{"formula": "orthorhombic BaSrHfPbO6", "sg": "Pmm2", "case": "at the lattice parameters of BaSrHfTiO6", "xc": "hybrid DFT (HSE06)", "calculated smallest direct gap [eV]": 4.370}
{"formula": "MoB", "sg": "I41/amd", "xc": "DFT (PBEsol)", "remark": "doubtful: the average over energy may be far from the value at the Fermi level itself, and can even change the other way", "density of states within about 0.2 eV of the Fermi level [states/eV per atom]": 0.323}
{"formula": "Pt5Pd3Si8", "sg": "Pm", "case": "-1% uniaxial strain along [001]", "xc": "DFT (PBEsol)", "longest distance from Pt to its first shell of neighbours [Å]": 2.899, "mean transverse strain [%]": 0.360}
{"formula": "CsSnCl3", "sg": "Pm-3m", "case": "on the lattice of CsGeCl3", "xc": "RPBE", "hole mass (harmonic mean over directions) [m_e]": 0.058, "shear modulus (Hill average) [GPa]": 12.69, "Young's modulus (Hill average) [GPa]": 34.06, "elastic constant C11 [GPa]": 76.15, "elastic constant C12 [GPa]": 15.80}
{"formula": "monoclinic Cs3La3Si2Br4", "sg": "Cc", "xc": "DFT (PBE)", "volume [Å³ per atom]": 42}
{"formula": "monoclinic sodium niobium oxide", "sg": "Pm", "xc": "SCAN", "remark": "doubtful: it includes the strain energy of another functional's geometry", "formation energy [eV per atom]": -2.8, "observed": "NaNbO3 (orthorhombic perovskite, Pbcm): formation enthalpy -1299 kJ/mol (powder, 298 K, oxide melt solution calorimetry with thermochemical cycle)"}
{"formula": "trigonal SnGeSi6", "sg": "P3m1", "xc": "DFT (PBE)", "calculated band gap [eV]": 0.0}
{"formula": "rhombohedral K4CdP2", "sg": "R-3m", "xc": "DFT (PBE)", "remark": "without LO-TO splitting", "highest zone-center phonon frequency [cm⁻¹]": 327, "observed": "highest zone-centre phonon 355 cm⁻¹ (powder, far-infrared absorption)"}